Simulation summary

- K2BiNbS6 (P4/m), at 6 GPa: MACE-MPA-0 (machine-learned potential) average volume per atom 22.7 Å³/atom
- Au2CuSn3 (Cm): r2SCAN unit-cell edge length a 13.11 Å, cell length b 4.314 Å, cell length c 9.154 Å, density 10.44 g/cm3, average nearest-neighbor distance ⟨dNN⟩ 2.698 Å, cell angle beta (conventional cell) 91.50 °
- PbSiO4 (Cmmm), on the lattice of HfSiO4: PBEsol (remark: doubtful) direction-averaged optical dielectric constant 5.255
- GaIn₂Se₃, 2D sheet, +1% uniaxial strain along a shortest lattice vector: HSE06@PBE electron affinity 3.91 eV
- hexagonal ReSiTi (P6̄2m), +2% uniaxial strain along [0001]: PBE mean transverse strain ε_trans -0.480 %
- TiWCN (Cm): PBE (remark: doubtful: it includes the strain energy of another functional's geometry) E_form -0.68 eV per atom
- cubic perovskite rubidium magnesium fluoride: PBE unit-cell edge length a 4.122 Å, density 3.953 g/cm3, average nearest-neighbor distance ⟨dNN⟩ 2.232 Å
- rhombohedral GaN₂Y (R3̄m): PET-MAD-S 1.6 (machine-learned potential) incompressibility 184 GPa
- wurtzite CdSe (P63mc): PBEsol+D3(BJ) wavenumber of the lowest-lying optical phonon at the Brillouin zone centre (negative if imaginary) 26.01 cm-1
- rhombohedral manganese selenide (MnSe) (R3̄m), at 4 GPa: BLYP net magnetic moment μ 0.00 μ_B/atom
- KBiNb2O6 (Pmm2): MACE-MPA-0 (machine-learned potential) wavenumber of the lowest-lying optical phonon at the Brillouin zone centre (negative if imaginary) 46.88 cm-1
- orthorhombic hafnium oxide (HfO₂) (Pca2₁), at 2.5 GPa: r2SCAN reciprocal of the direction-averaged inverse hole effective mass 1.913 m0
- CaLa2HfO6 (P21/c): LDA average volume per atom 13.8 Å³/atom
- SbGa3O6 (R3): SevenNet-l3i5+D3(BJ) (machine-learned potential) Hill-averaged shear modulus GH 60.62 GPa, VRH Young's modulus 160.9 GPa, C11 269.9 GPa, C12 143.4 GPa, C13 92.40 GPa, C33 221.9 GPa
- orthorhombic lead zirconate (PbZrO₃) (Amm2): PBEsol (remark: doubtful: it includes the strain energy of another functional's geometry) energy relative to the Pm3̄m phase -24.63 meV atom⁻¹
- tetragonal Ba₃O₉Ti₂Zr (P4mm), at 10 GPa: PBEsol (remark: doubtful) reciprocal of the direction-averaged inverse hole effective mass 1.207 m0
- trigonal Fe₂MnPd (P3m1), +2% biaxial strain in the (0001) plane, other dimensions held: r2SCAN (remark: not the ground state) density of states N(E) averaged over approximately EF ± 0.2 eV 0.811 states/eV per atom, avg. Fermi velocity vF 2.981 10⁵ m/s, near-EF spin polarization -64.24 %, maximum local spin moment 3.461 μB
- rhombohedral indium monosulfide (InS) (R3m): PBE+D3(BJ) average volume per atom 26.2 Å³/atom; vs measured: InS (Pnnm): volume = 23.29 Å³/atom (diffraction)
- cubic barium hydride (BaH₂) (Fm3̄m), on the lattice of SrH2: r2SCAN average nearest-neighbor distance ⟨dNN⟩ 2.537 Å, average nearest-neighbor distance at the 8-coordinate Ba site 2.537 Å
- monoclinic HfO₈Ta₂Ti (Pm), at 8 GPa: LAK computed energy gap 0.00 eV
- tetragonal Co₂HfSi₂ (I4/mmm), +0.8% uniaxial strain along [001]: PET-OMAD-S (machine-learned potential) average volume per atom 13.0 Å³/atom
- hexagonal ordered W₀.₅Mo₀.₅S₂ (P6̄m2), +3% uniaxial strain along [11-20], other dimensions held: rev-vdW-DF2 strain energy Es 10.41 meV atom⁻¹, σ_uniaxial (tensile > 0) 6.216 GPa
- ordered HfS₁.₅Se₀.₅, 2D sheet: PBE electron affinity 5.08 eV
- cubic cesium lead bromide, +4.5% shear strain between [110] and [001]: PBEsol (remark: doubtful: the result may have an error that comes from the set-up or the analysis) average electron effective mass 0.21 m0
- monoclinic AsSc₃SeTe₅ (Cm): PBE+D3(BJ) E_form -0.88 eV per atom
- YSc2InN4 (P2/m): HSE06 computed energy gap 1.87 eV
- hexagonal ordered GaSe₀.₅S₀.₅ (P6̄m2), -1% uniaxial strain along [1-100]: PBE+D3(BJ) reciprocal of the direction-averaged inverse hole effective mass 0.306 m0, strain energy Es 0.752 meV atom⁻¹, σ_uniaxial (tensile > 0) -0.932 GPa
- monoclinic CoFe₂Ni₃Pd₂ (C2/m): PBE density of states N(E) averaged over approximately EF ± 0.2 eV 0.712 states/eV per atom, near-EF spin polarization -60.74 %, maximum local spin moment 2.947 μB
- rhombohedral Fe₃O₆Ti (R3), +2% biaxial strain in the (0001) plane, other dimensions held: SevenNet-0 (machine-learned potential) strain energy Es 9.233 meV atom⁻¹, mean in-plane normal stress in the tension-positive convention 6.902 GPa
- monoclinic As₄Au₄Co₄LaY (Pm), +2% uniaxial strain along [100], other dimensions held: PBEsol density of states N(E) averaged over approximately EF ± 0.4 eV 0.768 states/eV per atom, near-EF spin polarization -20.23 %, maximum local spin moment 0.620 μB, strain energy Es 3.649 meV atom⁻¹, σ_uniaxial (tensile > 0) 3.383 GPa
- orthorhombic B₂CoFe₂Ni (Fmm2): SCAN net magnetic moment μ 0.98 μ_B/atom
- tetragonal strontium zirconate (SrZrO₃) (P4mm): PBE average volume per atom 14.6 Å³/atom; vs measured: SrZrO3 (Pnma): volume = 13.79 Å³/atom (diffraction)